Q: What does r2SCAN+U give for orthorhombic bixbyite manganese(III) oxide?
A: The largest atomic moment is 3.43 μB, the magnetisation is 1.76 T and the lead of parallel spins over the best other order is 10 meV per magnetic atom.
When Mn2O3 (Pbca) is measured, the ordered moment is 3.5 μB (for Mn, 2 K, neutron powder diffraction).

Q: What does r2SCAN give for the (101) surface of CsAu3Ga2 [Pnma]?
A: The work function is 2.7 eV.

Q: What does r2SCAN give for the antiperovskite Nd₃InN(210) surface?
A: The work function is 2.8 eV.

Q: What does r2SCAN give for ZrPd₃ intermetallic [Pm3̄m, no. 221]?
A: The net magnetic moment is 0.0 μB per atom.

Task: estimate the HSE06 result for Sr₇ZrSi₆O₂₁ [R3̄, no. 148].
Answer: computed least direct gap 6.21 eV and computed band gap with spin-orbit coupling 6.21 eV

Q: What does r2SCAN+rVV10 give for NbTe5 [Cmcm]?
A: The net magnetic moment is 0.0 μB per atom.

Task: estimate the B3LYP result for Y8TiV7O32 [I-4] (remark: the magnetic order is undecided).
Answer: largest atomic moment 0.19 μB and magnetisation 0.02 T

Q: What does r2SCANh give for Cu₁₆InB₁₅Se₃₂ [I4̄, no. 82]?
A: The computed band gap is 2.3 eV.

Task: estimate the HSEsol result for the iridium molybdenum nitride Ir₇MoN₁₆ [P1, no. 1].
Answer: net magnetic moment 0.0 μB per atom

Task: estimate the r2SCAN result for AlTi7N8 [Fm-3m].
Answer: shear modulus 194 GPa and Young's modulus 476 GPa

Q: What does r2SCANh give for Al2CTe [I-42d]?
A: The computed band gap is 1.6 eV.

Q: What does B3LYP give for Zn₁₆PoO₁₅ [Cm, no. 8]?
A: The density is 5.93 g/cm³ and the energy above competing phases is 100 meV/atom.

Q: What does r2SCAN+D4 give for the Ge₂Te₃(0001) surface [P3̄1m, no. 162]?
A: The surface energy is 0.1 J/m².

Task: estimate the r2SCAN result for the (110) facet of thallium aluminum nitride TlAl₃₁N₃₂ [P4̄3m, no. 215].
Answer: surface energy 2.4 J/m²

Task: estimate the r2SCAN result for the ThMn12-type titanium beryllide(111) surface.
Answer: surface energy 2.4 J/m²

Q: What does r2SCAN+rVV10 give for the bismuth chromium oxide Bi₆Cr₂O₁₅ [Ccc2, no. 37]?
A: The formation energy is -1.6 eV per atom.

Task: estimate the r2SCANh result for the yttrium zinc tin sulfide Y₁₆Zn₇SnS₃₂ [P4̄3m, no. 215].
Answer: net magnetic moment 0.0 μB per atom

Task: estimate the r2SCAN+rVV10 result for Sr2PH [P21/c].
Answer: volume 25 Å³ per atom

Task: estimate the r2SCAN result for V3CrIr4 [Cmmm].
Answer: formation energy -0.5 eV per atom

Q: What does r2SCAN+D4 give for Ge₂Te [Cmcm, no. 63]?
A: The density is 5.39 g/cm³, the energy above competing phases is 46 meV/atom and the states at Fermi level is 0.10 per eV per atom.

Task: estimate the r2SCAN+rVV10 result for HfVGa intermetallic [I4/mmm, no. 139].
Answer: elongation of the equilibrium shape 1, flatness of the equilibrium shape 1.1, mean surface energy of the equilibrium shape 2.301 J/m², formation energy of a 5 nm particle -0.126 eV per atom and sphericity of the equilibrium shape 0.94

Task: estimate the r2SCAN+rVV10 result for the (0001) facet of Ba₂RhAg intermetallic [P6₃/mmc, no. 194].
Answer: work function 2.5 eV

Q: What does a fit to the RPA's screening (on r2SCAN's bands) give for the scandium indium sulfide ScInS₃ [I4₁md, no. 109]?
A: The inverse range of the screening is 1.24 Å⁻¹.

Q: What does HSE06 give for Cu₂GeSe₂S [Cc, no. 9]?
A: The computed least direct gap is 0.66 eV.

Task: estimate the r2SCAN result for Na₃Mn₂SbO₆ [C2/m, no. 12].
Answer: shear modulus 57 GPa and Young's modulus 145 GPa

Q: What does r2SCAN give for W₅Mo₄ intermetallic [I4/mmm, no. 139]?
A: The shear modulus is 146 GPa and the Young's modulus is 377 GPa.

Q: What does r2SCAN+rVV10 give for the rubidium tin arsenide Rb₂SnAs₂ [Ibam, no. 72]?
A: The density is 4.07 g/cm³, the energy above competing phases is -7 meV/atom and the cohesive energy is 2.80 eV/atom.

Q: What does r2SCAN+rVV10 give for GeIrSe [P2₁/c, no. 14] (elements: metals)?
A: The energy of the cheapest swap of two unlike atoms is 4.45 eV.

Q: What does r2SCAN give for Na₂Se₂O₇ [P1̄, no. 2]?
A: The volume is 14 Å³ per atom.

Task: estimate the HSE06 result for ZnSn(BO₃)₂ [R3̄, no. 148].
Answer: computed least direct gap 5.58 eV, computed band gap with spin-orbit coupling 5.17 eV, density 5.18 g/cm³ and energy above competing phases 32 meV/atom

Q: What does r2SCAN give for the yttrium zirconium nitride Y₅ZrN₆ [C2/m, no. 12]?
A: The formation energy is -2.0 eV per atom.

Q: What does r2SCAN give for the rubidium erbium telluride RbErTe₄ [P4/nbm, no. 125]?
A: The density is 5.95 g/cm³ and the energy above competing phases is 5 meV/atom.